Simulation summary

Compound	Space group	Case	observed	Method	Remark	Incompressibility [GPa]
tetragonal SnSi2Ge3	I-4m2	-	-	LDA	-	75
zinc-blende SiGe	F-43m	-	-	LDA	-	86
trigonal AlTaC2	P3m1	-	-	PET-OMat-S (machine-learned potential)	-	192
rhombohedral Mg5STe4	R3m	-	-	PET-MAD-S 1.6 (machine-learned potential)	-	38
hexagonal Sc2Mn2N3Cl3	P-6m2	-	-	PET-OMat-S (machine-learned potential)	-	52
trigonal Co9Al2Ge	P-3m1	-	-	SevenNet-l3i5 (machine-learned potential)	-	158
orthorhombic TiSnSi2O8	Immm	-	-	MACE-MPA-0 (machine-learned potential)	-	226
tetragonal NaLiPdH4	I-4m2	-	-	PET-OMAD-S (machine-learned potential)	-	27
3C-SiC	F-43m	-	bulk modulus 227 GPa (3C, Raman)	rev-vdW-DF2	-	215
Cu6ZnBi	Pmm2	-	-	PET-OMat-S (machine-learned potential)	doubtful: it relaxed to a cell whose proportions differ from the given one's by over 8%	92
monoclinic Na4RuIrO6	C2	-	-	MACE-MPA-0 (machine-learned potential)	-	88
zinc-blende InP	F-43m	-	bulk modulus 72.47 GPa	TPSS	-	60
tetragonal CoAl2	I4/mmm	-	-	PBE	-	142
trigonal YGa2N3	P-3m1	-	-	PET-MAD-S 1.6 (machine-learned potential)	-	209
tetragonal Ba2TaTiO6	P4/mmm	-	-	MACE-MPA-0 (machine-learned potential)	-	145
cubic Li2Lu	Fd-3m	-	-	WC	-	29
ThGa2C	R-3m	-	-	PBEsol	-	98
PBr3	P63	-	-	rev-vdW-DF2	-	8
monoclinic NbVGa6	C2/m	-	-	PET-MAD-S 1.6 (machine-learned potential)	-	116
Al	-	-	bulk modulus 75.2 GPa	PBEsol	-	91
cubic InN	-	-	InN (wurtzite, P63mc): bulk modulus 125 GPa (X-ray diffraction)	PBE	-	121
CdZn2	P6/mmm	-	-	revPBE	-	62
triclinic CuNiRh2F12	P-1	-	-	PET-OMat-S (machine-learned potential)	-	37
vacancy-ordered double perovskite Rb2SnBr6	Fm-3m	lattice fixed to that of K2SnBr6	unstrained Rb2SnBr6 (Fm-3m): bulk modulus 13.3 GPa (Brillouin scattering / ultrasonics)	PET-OMat-S+D3(BJ) (machine-learned potential)	-	17
trigonal InGa3Te4	P3m1	-	-	PBE+D3(BJ)	-	26
α-SnSe	Pnma	-	bulk modulus 31 GPa (isothermal)	r²SCAN+rVV10	-	30
Pd	-	-	bulk modulus 180.8 GPa (300 K)	r²SCAN+rVV10	-	196
tetragonal PdPt2Ni9	P4/mmm	-	-	EAM (force field)	-	197
tetragonal Pb2ZrSnO6	P4/mmm	-	-	MACE-MPA-0 (machine-learned potential)	-	154
Laves phase CsBi2	-	lattice fixed to that of RbBi2	-	r2SCAN	-	36
TiGe	F-43m	on the lattice of PbGe	-	PBE	-	14
Nb3Cr3Ga2	Pmm2	-	-	PET-OMat-S (machine-learned potential)	-	160